First-principles data

Q: What does rVV10 give for C$_{6}$H$_{18}$B$_{3}$Cl$_{6}$N$_{3}$Ge$_{3}$ (#161)?
A: The formation energy is -0.53 eV per atom.

Task: estimate the PBEsol+DMFT result for MnCo$_{4}$Te$_{6}$ (#148) (-3% biaxial strain in the (0001) plane) (remark: not the ground state).
Answer: calculated band gap 0.00 eV

Q: What does r²SCAN+rVV10 give for Sr$_{2}$Au$_{4}$AgSn$_{3}$ (#115) (+2% biaxial strain in the (001) plane)?
A: The density of states within about 0.2 eV of the Fermi level is 0.334 states/eV per atom.

Task: estimate the HSE12 result for Pb$_{2}$AgCuS$_{2}$F$_{2}$ (#115).
Answer: calculated smallest direct gap 2.963 eV

Q: What does SevenNet-0 (machine-learned potential) give for W2RhAl3 (R-3m)?
A: The volume is 14.6 Å³ per atom.

Q: What does r²SCAN give for LaZrNbO6 (P-31c)?
A: The shear modulus (Hill average) is 55.79 GPa, the Young's modulus (Hill average) is 147.8 GPa, the elastic constant C11 is 273.9 GPa, the elastic constant C12 is 141.0 GPa and the elastic constant C13 is 93.45 GPa.

Q: What does HSE06 give for Na$_{2}$LiTiCl$_{6}$ (#164)?
A: The largest spin moment on one atom is 0.864 μB.

Task: estimate the HSE06 result for Ba$_{4}$SbO$_{6}$ (#167).
Answer: formation energy -2.24 eV per atom

Task: estimate the PBEsol result for HgZn$_{5}$STe$_{3}$Se$_{2}$ (#6).
Answer: formation energy -0.46 eV per atom

Task: estimate the HSE06 result for H$_{4}$CuO$_{2}$F$_{2}$ (#12).
Answer: onset of strong absorption (10 per μm) 7.467 eV, reflectance at 589 nm 3.821 %, refractive index at 589 nm 1.486, extinction coefficient at 589 nm 0.000, refractive index at 193 nm 1.613 and extinction coefficient at 193 nm 0.019
When it is measured, the refractive index is 1.54 (at 589 nm, greatest principal value).

Q: What does r²SCAN give for BI3 (P63/m) (at 6 GPa)?
A: The mean electron effective mass is 0.75 electron masses.

Q: What does mBEEF give for plutonium monosulfide (PuS) (#221)?
A: The net magnetic moment is 3.00 μB per atom.